Calculated properties

Crystal, Space group, System, experimental value, Method, Volume [Å³/atom]
BeTiN2, P-6m2, -, -, LDA, 10.7
Mn₂Te₃Zn, P-3m1, under uniaxial strain of -0.5% in the [0001] direction, -, GGA-PBEsol, 21.8
S₂SeSn₃, P-3m1, under uniaxial strain of +1% in the [11-20] direction, -, r²SCAN, 25.4
BCl3, P63/m, -, volume 26.21 Å³/atom (diffraction), r²SCAN, 24.3
Ag₅NiSn₂, Pm, "biaxial ε_∥ = +1.2%, (100) plane", -, GGA-PBEsol, 17.3
ReMoO6, P4212, -, -, r²SCAN, 13.3
CoMoRe₆, P-6m2, -, -, MACE-MPA-0 (machine-learned potential), 14.6
Br₂CsHPb, P4/mmm, -, -, LDA, 30.5